Ti<sub>3</sub>Ca<sub>2</sub>O<sub>8</sub> (#12)
functional: r2SCAN+U
magnetic moment: 0.00 μB/atom

Cu2InGaTe4 (I-4)
functional: HSE06+D3
magnetic moment: 0.00 μB/atom

RhScP (#62)
functional: r2SCAN+rVV10
magnetic moment: 0.00 μB/atom

Mg2Cd3Se5 (I-4m2)
functional: r²SCAN
magnetic moment: 0.00 μB/atom

Li3Ni5O10 (P-1)
functional: r2SCAN+U
magnetic moment: 0.00 μB/atom

SnCa<sub>2</sub>GeN<sub>4</sub> (#121)
functional: r²SCAN
magnetic moment: 0.00 μB/atom

Ni<sub>5</sub>Co<sub>3</sub> (#10)
functional: r²SCAN
magnetic moment: 1.15 μB/atom

BaMo<sub>4</sub>P<sub>6</sub>O<sub>24</sub> (#1)
functional: r2SCAN+U
magnetic moment: 0.23 μB/atom

HfTe<sub>5</sub> (#63)
functional: vdW-DF-cx
magnetic moment: 0.00 μB/atom

V<sub>4</sub>Bi<sub>6</sub>SrO<sub>20</sub> (#2)
functional: r²SCAN
magnetic moment: 0.00 μB/atom

RuZr<sub>4</sub> (#87)
functional: r²SCAN
magnetic moment: 0.00 μB/atom

Bi<sub>3</sub>SbS<sub>6</sub> (#11)
functional: r2SCAN+rVV10
magnetic moment: 0.00 μB/atom

W<sub>4</sub>Ta<sub>5</sub> (#139)
functional: r²SCAN
magnetic moment: 0.00 μB/atom

orthorhombic InS
functional: HSEsol
magnetic moment: 0.00 μB/atom

DyICl<sub>2</sub> (#63)
functional: r2SCAN+rVV10
remark: 4f moments left out
magnetic moment: 0.00 μB/atom

Sn<sub>2</sub>Li<sub>2</sub>Se<sub>3</sub> (#12)
functional: r2SCAN+rVV10
magnetic moment: 0.00 μB/atom

Ta<sub>6</sub>C<sub>3</sub>N (#146)
functional: r²SCAN
magnetic moment: 0.00 μB/atom

Mg<sub>4</sub>TeSe<sub>3</sub> (#160)
functional: r2SCAN+rVV10
magnetic moment: 0.00 μB/atom

In<sub>2</sub>SrAs<sub>2</sub> (#10)
functional: r²SCAN
magnetic moment: 0.00 μB/atom

CuSrP (#194)
functional: r²SCAN
magnetic moment: 0.00 μB/atom

Cu<sub>3</sub>RbO<sub>2</sub> (#164)
functional: r²SCAN
magnetic moment: 0.00 μB/atom

Pb<sub>4</sub>As<sub>3</sub> (#166)
functional: rev-vdW-DF2
magnetic moment: 0.00 μB/atom

CuMg2InSe4 (Cm)
functional: r2SCANh
magnetic moment: 0.00 μB/atom

NbZr<sub>2</sub>C<sub>3</sub> (#164)
functional: r²SCAN
magnetic moment: 0.00 μB/atom

stannite SnCdCu<sub>2</sub>Te<sub>4</sub>
functional: r²SCAN
magnetic moment: 0.00 μB/atom

ThGaSbO<sub>6</sub> (#149)
functional: r²SCAN
magnetic moment: 0.00 μB/atom

CdIn4Sb4S (R3m)
functional: HSE06+D3
magnetic moment: 0.00 μB/atom

A-site-ordered perovskite BaLaCo2O6 (P4/mmm)
functional: r²SCAN
magnetic moment: 0.47 μB/atom
experimental value: saturation moment per atom 0.3 μB (5 K, SQUID magnetometry)

Ti<sub>4</sub>FeBiPb<sub>4</sub>O<sub>15</sub> (#35)
functional: r2SCAN+U
magnetic moment: 0.00 μB/atom

LuCsS<sub>2</sub> (#194)
functional: r²SCAN
magnetic moment: 0.00 μB/atom

beta-Nb2N (P-31m)
functional: r²SCAN
magnetic moment: 0.00 μB/atom

AuCaO<sub>2</sub> (#12)
functional: r²SCAN
magnetic moment: 0.00 μB/atom